DFT results

Formula, Space group, Method, Volume [A^3/atom], measured
WSe2, R3m, DFT (PBE), 25, WSe2 (P63/mmc): volume 20.15 Å³/atom (diffraction)
La2Ni14Si3, "R32, No. 155", DFT (r2SCAN), 13, -
La4C2Cl5, Immm, r2SCAN+rVV10, 24, -
H4POCl, Cm, r2SCAN+D4, 14, -